| crystal | symmetry | case | method | remark | result | measured |
|---|---|---|---|---|---|---|
| zinc-blende ZnS | F-43m | -0.75% uniaxial strain along [111] | MS2 | - | strain energy per atom 0.466 meV/atom; applied uniaxial stress (σ > 0 for tension) -0.886 GPa | - |
| YScAlN3 | Cm | +1% uniaxial strain along [010] | DFT (PBEsol) | - | calculated minimum vertical band gap 0.858 eV | - |
| Pr2Mn3CoGe4 | P-4m2 | - | DFT (PBE) | - | formation enthalpy -0.47 eV per atom | - |
| CrF3 | R-3c | - | DFT (PBE) | - | calculated band-gap energy 1.80 eV | - |
| hcp Ru | P63/mmc | +2.25% biaxial strain in the (10-10) plane | DFT (PBE) | without LO-TO splitting | highest-frequency Γ mode without LO–TO splitting 217 cm^-1 | - |
| HfZr2S6 | - | sheet, +0.75% uniaxial strain in its plane, at right angles to a shortest lattice vector | DFT (PBEsol) | - | calculated minimum vertical band gap 1.157 eV | - |
| Hf2NTe | Pmm2 | - | DFT-LDA | - | formation enthalpy -0.95 eV per atom | - |
| MoSeTe | Pm | - | vdW-DF-C09 | - | atomic volume 23.0 Å³/atom | - |
| BC8 Si | - | -1% biaxial strain in the (001) plane | DFT (PBE) | without LO-TO splitting | highest-frequency Γ mode without LO–TO splitting 461 cm^-1 | unstrained Si (Fd-3m): highest zone-centre phonon 523 cm⁻¹ (298 K, Raman scattering) |
| α-Fe2O3 | R-3c | - | DFT (PBEsol) | doubtful: the run may have ended in a false, metastable or unconverged electronic or spin state | density ρ 5.660 g cm⁻³; mean nearest-neighbour distance 1.895 Å; a 4.889 Å; unit-cell parameter c 13.58 Å; mean bond length between the Fe site and its 6 nearest neighbours 1.981 Å | density 5.26 g/cm³ (hematite, from specific gravity), a = 5.034, c = 13.75 Å (hematite (α, corundum)) |
| zinc-blende GaN | F-43m | +1.5% biaxial strain in the (001) plane, other dimensions held | DFT (PBE) | without LO-TO splitting | highest-frequency Γ mode without LO–TO splitting 495 cm^-1 | unstrained GaN (F-43m): highest zone-centre phonon 552 cm⁻¹ |
| LiBiCl4 | C2/m | - | PBE+D3(BJ) | - | calculated band-gap energy 2.84 eV | - |
| AgSr2CBr | P4/mmm | - | PET-OMAD-S (machine-learned potential) | - | Voigt–Reuss–Hill shear modulus 23.94 GPa; Young's modulus (Voigt–Reuss–Hill average) 61.09 GPa | - |
| YAlO3 | Imma | - | optB88-vdW | - | calculated minimum vertical band gap 4.410 eV | - |
| Ba2CaAs2 | Cmc21 | +3.6% biaxial strain in the (001) plane | DFT (PBEsol) | - | longest Ca–neighbour distance in the first coordination sphere 3.055 Å; out-of-plane strain normal to (001) -4.153 % | - |
| LiCdPO4 | I-4 | - | PBE+D3(BJ) | doubtful: it includes the strain energy of another functional's geometry | formation enthalpy -2.02 eV per atom | - |